compound; symmetry; case; functional; remark; result; measured
MoNi2O6; P4_2/mnm, tetragonal; -; r²SCAN+U; -; mean atomic volume 10 A^3/atom; -
Fe6Ta4O19; P-31m; (10-11) surface; DFT-r2SCAN; -; surface energy σ 0.8 J m⁻²; -
AlFeH6Li; R3, rhombohedral; reaction: emptying_H2; the RPA on a reaction (on r²SCAN's orbitals); -; average energy to remove all H2 in the random phase approximation 0.43 eV per molecule; -
Li2N5TaZr2; C2/m, monoclinic; -; DFT-r2SCAN; -; ΔEf -1.5 eV/atom; -
Fe3Si2Y; P6/mmm, hexagonal; -; DFT-r2SCAN; -; mean atomic volume 14 A^3/atom; -
KSrRhNbO6; Fddd; -; DFT-PBEsol; -; "maximum magnetic moment on an individual atom 0.54 μB; net magnetization 0.11 T; magnitude of the spin polarisation P at the Fermi energy 75 %; energy gain of the FM state over the most stable alternative spin configuration 6 meV per magnetic atom"; -
C6Ti5Zr(10-1); C2/m, monoclinic; -; DFT-r2SCAN; -; vacuum work function 4.4 eV; -
Ca2SnGe5Se8; Cmmm; -; r²SCAN+rVV10; -; ΔEf -0.7 eV/atom; -
CO4Zr; I4_1/amd, tetragonal; -; r²SCAN+rVV10; -; ΔEf -2.5 eV/atom; -
C5Hf4Nb; R-3m, rhombohedral; -; DFT-r2SCAN; -; mean atomic volume 12 A^3/atom; -
Gd4O5; I4cm, tetragonal; -; DFT-r2SCAN; the magnetic order is undecided; net spin moment 2.4 μB/atom; -
CdH6O12Pb3Zn2; P2_1/c, monoclinic; -; r²SCAN+rVV10; -; "mass per unit volume 7.38 g/cm^3; decomposition energy ΔEd (compound minus competing phases) 4 meV per atom; E_coh 3.80 eV/atom"; -
IrWO5; Pnna; -; r²SCAN+rVV10; -; ΔEf -1.6 eV/atom; -
HfN3W; Pnma, orthorhombic; -; DFT-PBEsol; -; mean atomic volume 11 A^3/atom; -
CoNa2NiO4(10-1); C2/c, monoclinic; -; DFT-r2SCAN; -; surface energy σ 0.7 J m⁻²; -
HfO3V; Pnma, orthorhombic; double counting: following, bands: r2scan, kelvin: 600; r²SCAN+DMFT at 600 K; -; spectral weight on magnetic ions normalised to the total at the poorer edge of the DMFT energy gap, assigned 0 if there is no gap or a broad band sets it 36 %; -
H3Pd4; Pm-3m, cubic; -; DFT (LDA); -; ΔEf -0.2 eV/atom; -
Ni2S4Zr; P2_1/m, monoclinic; -; r²SCAN+rVV10; -; calculated bandgap energy 0.0 eV; -
FeHfMnN3; Cm, monoclinic; -; DFT-r2SCAN; -; ΔEf -0.9 eV/atom; -
FeMnO8V2; P1, triclinic; -; r²SCAN+U; -; mean atomic volume 10 A^3/atom; -
FeGa2N3; Cmc2_1, orthorhombic; -; DFT-r2SCAN; -; "shear modulus μ 90 GPa; elastic modulus 233 GPa"; -
AsBi3Cr; P3, trigonal; -; r²SCAN+rVV10; the magnetic order is undecided; "maximum magnetic moment on an individual atom 3.62 μB; net magnetization 0.04 T; magnitude of the spin polarisation P at the Fermi energy 24 %; energy gain of the FM state over the most stable alternative spin configuration -58 meV per magnetic atom"; -
aluminum azide; R-3, rhombohedral; -; GW (G0W0@HSE06); -; calculated bandgap energy 7.4 eV; -
Ta3V; Pnnm, orthorhombic; -; DFT-r2SCAN; -; mean atomic volume 17 A^3/atom; -
Mn2RhH4Br; P-4m2; -; r²SCAN+rVV10; -; net spin moment 0.0 μB/atom; -
Fr5BiH2; Ibam; -; r²SCAN+rVV10; -; mean atomic volume 44 A^3/atom; -
phosphorus mononitride; Pca2_1, orthorhombic; spin-paired calculation; r²SCAN+rVV10; -; mean atomic volume 14 A^3/atom; -
Ir2Sc; R32, rhombohedral; spin-paired calculation; DFT-r2SCAN; -; ΔEf -0.8 eV/atom; Ir2Sc (Fd-3m): formation enthalpy = -199 kJ/mol (by direct synthesis calorimetry)
Bi2CoCuO6; P2_1/c, monoclinic; -; HSE06+D3; -; ΔEf -1.0 eV/atom; -
CFe2Ti2; Fd-3m, cubic; -; DFT-r2SCAN; -; net spin moment 0.8 μB/atom; -
Fe3Li2N3; P1, triclinic; -; DFT-r2SCAN; -; compression modulus 116 GPa; -
CaFeMgTe3; Pm, monoclinic; -; DFT-r2SCAN; -; ΔEf -0.9 eV/atom; -